{"compound": "Mg2SiTe4", "space_group": "I-42m", "method": "WC", "remark": "doubtful: the differences between the cells may be largely numerical noise or rounding", "B0 [GPa]": 27}
{"compound": "RuPt", "space_group": "P4/mmm", "system": "strained +3.38% in shear between [001] and [100]", "method": "LDA (VWN)", "density of states N(E) averaged over approximately EF ± 0.2 eV [states/eV per atom]": 1.393, "mean carrier speed at the Fermi energy [10⁵ m/s]": 4.667}
{"compound": "Ti3Rh", "space_group": "Cmcm", "method": "r2SCAN", "Debye temperature (elastic) [K]": 419.2}
{"compound": "C4H9N5", "space_group": "C2/c", "method": "r2SCAN", "conduction-band effective mass [m₀]": 4.07}
{"compound": "Zn3Y2O6", "space_group": "R3m", "method": "PBEsol", "formation energy per atom [eV/atom]": -2.3}
{"compound": "SiO2", "space_group": "P21", "measured": "SiO2 (P3121): volume 12.58 Å³/atom (diffraction)", "method": "PBEsol", "average volume per atom [Å3/atom]": 15}
{"compound": "Ta6O", "space_group": "C2/m", "system": "P = 9 GPa", "method": "r2SCAN", "cell parameter a [angstrom]": 9.289, "cell parameter along the b axis [angstrom]": 11.13, "lattice constant c [angstrom]": 5.051, "mass density [g/cc]": 16.59, "mean NN distance [angstrom]": 2.251, "shortest O nearest-neighbour distance [angstrom]": 2.166}
{"compound": "Lu3Cu3SeS5", "space_group": "P31m", "method": "HSE06", "average volume per atom [Å3/atom]": 20}
{"compound": "ordered Mg0.25Cd0.75Te", "space_group": "Pm-3m", "method": "rMS-RPBEl", "average volume per atom [Å3/atom]": 28}
{"compound": "Y2Mn3CoSi4", "space_group": "P-4m2", "method": "PBEsol", "mass density [g/cc]": 5.723, "mean NN distance [angstrom]": 2.445, "cell parameter a [angstrom]": 3.863, "lattice constant c [angstrom]": 9.994, "average nearest-neighbor distance at the 4-coordinate Co site [angstrom]": 2.276}
{"compound": "Mn5HgSe3Te3", "space_group": "P3m1", "method": "SevenNet-l3i5 (machine-learned potential)", "remark": "without LO-TO splitting", "highest-frequency Γ mode without LO–TO splitting [cm-1]": 204}
{"compound": "YAuTe2", "space_group": "P-3m1", "method": "AM05+U", "lowest zone-centre optic mode frequency (negative when imaginary) [cm-1]": 37.52}
{"compound": "Ta2MoCo8Ni", "space_group": "P3m1", "method": "r2SCAN", "total magnetic moment per atom [μB/atom]": 1.2}
{"compound": "Li3MgMo2Pd18", "space_group": "I4mm", "method": "SevenNet-0 (machine-learned potential)", "B0 [GPa]": 133}
{"compound": "Au3PS4", "space_group": "P-43m", "method": "vdW-DF-cx", "density of states N(E) averaged over approximately EF ± 0.2 eV [states/eV per atom]": 0.145}
{"compound": "NaRuS3", "space_group": "R-3", "method": "r2SCAN", "remark": "doubtful: the cells may differ in a second way, such as a distortion that only some of them made, so their differences needn't come from the stated change", "reflectance R at λ = 589 nm [%]": 30.69, "optical constant n at 589 nm": 2.705, "k at 589 nm": 1.373, "optical constant n at 193 nm": 1.724, "k at 193 nm": 1.265}
{"compound": "V3Se4", "space_group": "P-1", "system": "ε_[001] = +0.75%, uniaxial", "method": "PBEsol", "theoretical band gap Eg [eV]": 0.0}
{"compound": "cinnabar (HgS)", "space_group": "P3221", "system": "at 1 GPa", "method": "r2SCAN+D3(BJ)", "directional harmonic mean hole mass ⟨1/mh*⟩⁻¹ [m₀]": 1.122}
{"compound": "scotlandite (PbSO3)", "system": "strained +1.2% in shear between [010] and [100]", "method": "r2SCAN", "directional harmonic mean hole mass ⟨1/mh*⟩⁻¹ [m₀]": 2.450, "E_strain [meV atom⁻¹]": 0.178, "shear component of the stress tensor [GPa]": 0.318}
{"compound": "ordered Ga0.2Al0.8N", "space_group": "Imm2", "method": "DD-PBE0", "theoretical direct gap Eg,dir [eV]": 4.811}
{"compound": "MgTi2O4", "space_group": "Cmcm", "measured": "MgTi2O4 (spinel, Fd-3m): density 4.05 g/cm³ (pycnometry)", "method": "r2SCAN", "mass density [g/cc]": 4.471, "mean NN distance [angstrom]": 2.029, "cell parameter a [angstrom]": 2.875, "cell parameter along the b axis [angstrom]": 9.588, "lattice constant c [angstrom]": 9.918, "average nearest-neighbor distance at the 6-coordinate Mg site [angstrom]": 2.149}
{"compound": "V6CO2", "space_group": "P-31m", "method": "mBEEF", "formation energy per atom [eV/atom]": -1.1}
{"compound": "TiCrAs2", "space_group": "Pmc21", "method": "r2SCAN", "remark": "doubtful", "density of states N(E) averaged over approximately EF ± 0.2 eV [states/eV per atom]": 0.482, "spin polarization P close to the Fermi level [%]": 21.43, "maximum local spin moment [μB]": 3.290}
{"compound": "Mo3Al4", "space_group": "I4/mmm", "method": "AM05", "remark": "doubtful: it includes the strain energy of another functional's geometry", "formation energy per atom [eV/atom]": -0.2}
{"compound": "Y6PbGe3Si4", "space_group": "P1", "system": "-1.5% equibiaxial strain in (001)", "method": "MACE-MPA-0 (machine-learned potential)", "average volume per atom [Å3/atom]": 22}
{"compound": "Os2BC", "space_group": "P-6m2", "method": "PBEsol", "average volume per atom [Å3/atom]": 10}
{"compound": "Hf4Pd2AgAu5", "space_group": "I4mm", "system": "I4mm order with 10% unlike pairs", "method": "LAK", "density of states N(E) averaged over approximately EF ± 0.4 eV [states/eV per atom]": 0.294}
{"compound": "CeRu2Sb2", "space_group": "I4/mmm", "method": "PBEsol", "total magnetic moment per atom [μB/atom]": 0.2}
{"compound": "BiAlO3", "space_group": "P21/m", "method": "r2SCAN", "formation energy per atom [eV/atom]": -2.3}
{"compound": "Co4Cu3", "space_group": "I4/mmm", "system": "-2% uniaxial strain along [100]", "method": "PBEsol", "total magnetic moment per atom [μB/atom]": 0.9}
{"compound": "NpCl3", "space_group": "P63/m", "method": "HISS", "theoretical band gap Eg [eV]": 4.6}
{"compound": "ordered Sn0.5Ge2.5N4", "space_group": "F-43m", "method": "PET-OMAD-S (machine-learned potential)", "shear modulus (VRH average) [GPa]": 143.5, "aggregate Young's modulus Y (VRH) [GPa]": 353.9, "C11 [GPa]": 336.4, "C12 [GPa]": 163.5, "C44 [GPa]": 201.4, "Poisson's ratio (Hill)": 0.233}